{"formula": "Re2MoO9 (rhenium molybdenum oxide)", "sg": "Cmmm, no. 65", "xc": "SevenNet-0 (machine-learned potential)", "remark": "without LO-TO splitting", "top optical phonon [cm-1]": 728}
{"formula": "Al3InN4", "sg": "P-43m", "xc": "DFT (PBE)", "remark": "without LO-TO splitting", "top optical phonon [cm-1]": 664}
{"formula": "antifluorite Rb2Te", "sg": "Fm-3m", "xc": "DFT (PBEsol)", "computed band gap [eV]": 1.9, "experiment": "Rb2Te (phase not stated): band gap = 3.3 eV"}
{"formula": "MoWS2Te2", "sg": "Cm, no. 8", "case": "under biaxial strain of -0.75% in the (100) plane", "xc": "r2SCAN+D3(BJ)", "lattice constant a [Å]": 14.07, "lattice constant b [Å]": 3.335, "lattice constant c [Å]": 5.733, "density [g/cm³]": 7.546, "mean distance to the nearest neighbour [Å]": 2.498, "shortest distance from W to its first shell of neighbours [Å]": 2.384}
{"formula": "Mn-Sn compound Mn3Sn", "sg": "I4/mmm, no. 139", "xc": "DFT (PBEsol)", "volume [Å³/atom]": 14, "experiment": "Mn3Sn (P63/mmc): volume = 15.77 Å³/atom (diffraction)"}
{"formula": "CdZnSSe", "sg": "Pmm2", "xc": "DFT (PBE)", "volume [Å³/atom]": 25}
{"formula": "NiMg2Si2O7", "sg": "P-421m, no. 113", "xc": "PBE+U", "lattice constant a [Å]": 7.543, "lattice constant c [Å]": 5.025}
{"formula": "Ga3Al3As4Sb2", "sg": "Cm, no. 8", "xc": "DFT (r2SCAN)", "computed band gap [eV]": 0.9}
{"formula": "YScInN3 (yttrium scandium indium nitride)", "sg": "P3m1, no. 156", "xc": "DFT (PBEsol)", "bulk modulus [GPa]": 185}
{"formula": "Ni2Ga2N (nickel gallium nitride)", "sg": "P4/mmm, no. 123", "xc": "SevenNet-0 (machine-learned potential)", "lowest optical phonon at the zone centre (negative if imaginary) [cm⁻¹]": -33.87}
{"formula": "NiZnInSb (nickel zinc indium antimonide)", "sg": "P3m1, no. 156", "case": "under biaxial strain of +1% in the (0001) plane", "xc": "WC", "computed band gap [eV]": 0.0}
{"formula": "TiSi (titanium silicide)", "sg": "Cmmm, no. 65", "case": "(001) plane strained biaxially by +4.5%, remaining dimensions unchanged", "xc": "PW91", "density of states within about 0.2 eV of the Fermi level [states/eV per atom]": 0.662}